[DFT (PBEsol)] orthorhombic Sn6Ni3Co3Mg (space group Cmm2): density of states within about 0.4 eV of the Fermi level = 0.597 states/eV per atom, spin polarisation near the Fermi level = -6.57 %, largest spin moment on one atom = 0.466 μB
[PBE+D3(BJ)] orthorhombic ReW2TaSe8 (space group Pmm2), -1.6% uniaxial strain along [001]: volume = 20 Å³/atom
[DFT (PBE)] CaMg7Si4 (space group P-43m): volume = 23 Å³/atom
[PET-OMat-S (machine-learned potential)] trigonal Ni9Fe2Mn (space group P-3m1), +1.5% biaxial strain in the (0001) plane: energy relative to the unstrained cell = 5.994 meV/atom, mean in-plane stress, positive in tension = 5.576 GPa
[DFT (PBE)] VReS4, sheet: ionization potential = 5.6 eV
[PBE+D3(BJ)] Ta2N2PBr (space group Pc): volume = 18 Å³/atom
[PET-MAD-S 1.6+D3(BJ) (machine-learned potential)] rhombohedral MoSTe (space group R3m), -1.6% biaxial strain in the (0001) plane: volume = 21 Å³/atom
[DFT (PBE)] YLuAl2O6 (space group I-42m), at 20 GPa: lowest optical phonon at the zone centre (negative if imaginary) = -180.6 cm⁻¹
[DFT (PBE)] β-Ge3N4 (space group P63/m), +1% biaxial strain in the (0001) plane: lattice constant a = 8.211 Å, lattice constant c = 3.101 Å, density = 5.024 g/cm³, mean distance to the nearest neighbour = 1.861 Å, shortest distance from N to its first shell of neighbours = 1.861 Å, longest distance from N to its first shell of neighbours = 1.877 Å [lab value: unstrained Ge3N4 (P63/m): a = 8.038, c = 3.074 Å (powder); unstrained Ge3N4 (rhombohedral, R-3): density = 5.25 g/cm³ (pycnometry)]
[SCAN] Tl-2201 (CuBa2Tl2O6) (space group I4/mmm), +3% biaxial strain in the (100) plane, other dimensions held (remark: doubtful): density of states within about 0.4 eV of the Fermi level = 0.100 states/eV per atom
[revPBE] CsCl-type CoSi: formation energy = -0.3 eV/atom [lab value: CoSi (FeSi type, P213): formation enthalpy = -24 kcal/mol, or -0.52 eV/atom]
[DFT (PBEsol)] fcc Ni: magnetic moment = 0.6 μB/atom [lab value: saturation moment per atom = 0.6 μB (bulk value)]
[PW91] rhombohedral Zr3HfN4 (space group R-3m) (remark: doubtful: it includes the strain energy of another functional's geometry): formation energy = -2.0 eV/atom
[DFT (PBEsol)] Pb2SnS2Te (space group Immm), -4.5% biaxial strain in the (001) plane: volume = 26 Å³/atom
[PBE+D3(BJ)] α-PtO2 (space group P-3m1), +2.4% biaxial strain in the (0001) plane: lattice constant a = 3.222 Å, lattice constant c = 4.027 Å, density = 10.42 g/cm³, mean distance to the nearest neighbour = 2.063 Å, shortest distance from O to its first shell of neighbours = 2.063 Å, longest distance from O to its first shell of neighbours = 2.063 Å [lab value: unstrained PtO2 (P-3m1): a = 3.1, c = 4.14 Å, density = 10.2 g/cm³]
[AM05] orthorhombic InNiZr2Cd (space group Cmmm) (remark: doubtful: it includes the strain energy of another functional's geometry): formation energy = -0.3 eV/atom